Within r2SCAN+D3(BJ)-ATM, C18H8N4O2 in C2/m is found to have a volume of 9.7 Å³ per atom. In experiments on C18H8N4O2 (C2/m), the volume is 10.04 Å³/atom (296 K, diffraction).
Sn3Ge5Si6 in Cm was studied in r²SCAN, where its volume equals 23.7 Å³ per atom.
TaNbSe8 in P422 was studied in PET-OMat-S (machine-learned potential), where its lowest optical phonon at the zone centre (negative if imaginary) equals 98.27 cm⁻¹.
cubic perovskite TlNiF3 (biaxially strained by +2% in the (110) plane) was studied in HSE06, where its volume equals 14.3 Å³ per atom.
BeCd3Se2Te2 in Pmm2 was studied in SG4, where its volume equals 27.8 Å³ per atom.
Zr3NiGe2Si2 in Pmm2 was studied in MACE-MPA-0 (machine-learned potential), where its volume equals 17.3 Å³ per atom.
TiPd2Ag4 in C2/m (-0.5% strain applied along the [010] axis) was studied in r²SCAN, where its longest distance from Pd to its first shell of neighbours equals 3.151 Å.
NS3F in Pc was studied in HSE06+D3, where its calculated band gap equals 3.15 eV.
Within PBEsol, Ca2LiZn3Al4 in P-4m2 is found to have a formation energy of -0.22 eV per atom.
Within PBE0, cubic In2Ge2O7 (biaxially strained by -0.75% in the (111) plane) is found to have a calculated band gap of 3.95 eV. Experimentally, unstrained In2Ge2O7 (C2/m) has a band gap of 4.43 eV.
Within EAM (force field), Ag6Co in R-3 is found to have a volume of 16.3 Å³ per atom.
Within r²SCAN, Co2InAg3Ru4 in Amm2 is found to have a density of states within about 0.2 eV of the Fermi level of 0.649 states/eV per atom, a spin polarisation near the Fermi level of -15.98 % and a largest spin moment on one atom of 2.156 μB.